Pb<sub>5</sub>S<sub>2</sub>SnTe<sub>4</sub> [Pm, no. 6], biaxial ε<sub>∥</sub> = -1.2%, (100) plane | r2SCAN+rVV10 | theoretical band gap 0.50 eV
Hg2GeSiAs4 [I-4], -1% uniaxial strain along [001] | DFT-r2SCAN | mean transverse strain 0.358 %
Cd<sub>2</sub>Hg<sub>2</sub>Te<sub>7</sub>Zn<sub>3</sub> [R3m, no. 160] | DFT-HSE06 | theoretical band gap 1.01 eV
Na<sub>2</sub>NiO<sub>2</sub> [P-3m1, no. 164] | PBEsol+U+SOC | largest spin moment on one atom 1.661 μB | largest orbital moment on one atom, in size 0.182 μB
PdPt<sub>7</sub> [Fm-3m, no. 225] | DFT (LDA) | volume 14.7 Å³/atom
RaAu2Cl6 [Immm] | DFT-HSE06 | volume 29.3 Å³/atom
In<sub>4</sub>NP<sub>3</sub> [P-4m2, no. 115] | GFN1-xTB (tight binding) | volume 24.1 Å³/atom
PdPtZn<sub>10</sub> [C2/m, no. 12] | DFT-HSE06 | lowest optical phonon at the zone centre (negative if imaginary) 65.64 cm⁻¹
CsF<sub>8</sub>RbSb<sub>2</sub> [C2, no. 5] | DFT-PBEsol | electron effective mass 1.60 m_e
Al<sub>2</sub>Mo [Cmcm, no. 63] | DFT-r2SCAN | volume 15.0 Å³/atom
L12 FeNi<sub>3</sub>, -2% strain applied along the [110] axis | r2SCAN+rVV10 | magnetic moment 1.32 μB/atom [experiment: unstrained FeNi3 (Pm-3m): saturation moment per atom = 1.183 μB (magnetic induction)]
AgLi<sub>3</sub>Pd<sub>2</sub>Y<sub>6</sub> [I4mm, no. 107] | SCAN (remark: doubtful: it includes the strain energy of another functional's geometry) | formation energy -0.37 eV/atom
FeIrSe<sub>6</sub>Sr [P312, no. 149] | DFT-PBEsol (remark: without LO-TO splitting) | highest zone-center phonon 239 cm-1
LaLuCu2O2Se2 [P4mm] | DFT-PBEsol | hole mass (harmonic mean over directions) 0.490 m_e | shear modulus (Hill average) 31.92 GPa | Young's modulus (Hill average) 85.63 GPa | elastic constant C11 182.5 GPa | elastic constant C12 54.27 GPa
La<sub>6</sub>MoSe<sub>12</sub> [R-3, no. 148] | BLYP | theoretical smallest direct gap 0.312 eV
Sc6CoO12 [R-3] | OFR2 (remark: doubtful: it includes the strain energy of another functional's geometry) | formation energy -2.98 eV/atom
As<sub>2</sub>BaO<sub>8</sub>Ti [C2/m, no. 12] | DFT (LDA) | theoretical band gap 2.54 eV
Al3CuPtRu [Pmm2] | DFT-PBEsol | longitudinal speed of sound in a polycrystal 5.073 km/s | transverse speed of sound in a polycrystal 2.280 km/s | elastic Debye temperature 303.9 K
AlGaSb<sub>2</sub> [R3m, no. 160], external pressure of 1 GPa | HSE12s | theoretical smallest direct gap 1.106 eV
BaAu3Ag2 [P6/mmm] | DFT (LDA) (remark: doubtful: it includes the strain energy of another functional's geometry) | formation energy -0.33 eV/atom
Bi<sub>2</sub>Hf<sub>3</sub>NbP<sub>2</sub> [P3m1, no. 156], lattice parameters set to Hf<sub>3</sub>ZrBi<sub>2</sub>P<sub>2</sub> values | PET-OMAD-S (machine-learned potential) (remark: without LO-TO splitting) | highest zone-center phonon 388 cm-1
AgAuBa<sub>2</sub>O<sub>4</sub> [C2/m, no. 12] | SevenNet-l3i5 (machine-learned potential) | shear modulus (Hill average) 22.43 GPa | Young's modulus (Hill average) 60.62 GPa | highest zone-centre vibration of the computed cell 524.2 cm⁻¹ | Poisson's ratio (Hill average) 0.351 | longitudinal speed of sound in a polycrystal 3.720 km/s | transverse speed of sound in a polycrystal 1.780 km/s
Ge<sub>2</sub>MoTaV<sub>2</sub> [P4mm, no. 99] | DFT-HSE06 | density of states within about 0.2 eV of the Fermi level 0.540 states/eV per atom
Al<sub>4</sub>BaPd<sub>2</sub>Sr [Amm2, no. 38] | DFT-r2SCAN | volume 23.6 Å³/atom